crystal	symmetry	case	measured	functional	EA [eV]
CsAcS2 (cesium actinium sulfide)	R-3m	(11-20) facet, 4.4 Å thick film	-	r2SCAN+rVV10	1.54
CuSnSbSe3 (010)	P21/m	8.0 Å thick film	-	HSE12s	4.40
Ti2PdS6 (titanium palladium sulfide)	P-1	two-dimensional crystal, 1L	-	rVV10	5.38
ScBiO3 (scandium bismuth oxide)	P21/c	(001) facet, 11.3 Å thick film	-	hybrid DFT (HSE06)	1.98
Sr2SnS3 (strontium tin sulfide)	C2/c	(001) facet, 7.9 Å thick film	-	DFT (r2SCAN)	1.41
uranium diarsenide (010)	Pnma	3.8 Å thick film	-	DFT-PBEsol	4.89
ordered In0.5Al0.5Se (001)	C2/c	17.2 Å thick film	-	HSEsol	3.96
intermetallic CaAgBi (10-10)	P63mc	8.3 Å thick film	-	HSEsol	3.98
platinum(IV) sulfide	-	two-dimensional crystal	-	LAK	4.60
CaLa2ThN4 (calcium lanthanum thorium nitride)	I4/mmm	(100) facet, 12.8 Å thick film	-	HSEsol	1.68
Al2SbBi	-	(110) film, about 9 Å thick, with As for the outermost Bi	-	DFT (LDA)	4.40
Na2ScO6I	R-3	(11-20) surface, 8.2 Å film	-	DFT-PBEsol	5.55
SrMnF6	R-3m	(11-20) surface, 10.7 Å film	-	hybrid DFT (HSE06)	5.72
AgInSeTe	R3m	(11-20) surface, 6.7 Å film	-	DFT (r2SCAN)	4.63
Pb4SnS5 (lead tin sulfide)	I4/m	(100) facet, 13.9 Å thick film	-	DFT-PBEsol	4.06
SnS	I4/m	(100) surface, 11.1 Å film	SnS (orthorhombic (GeS-type, Pnma)): electron affinity = 3.78 eV ((100) face, photoemission plus optical absorption)	HISS	3.72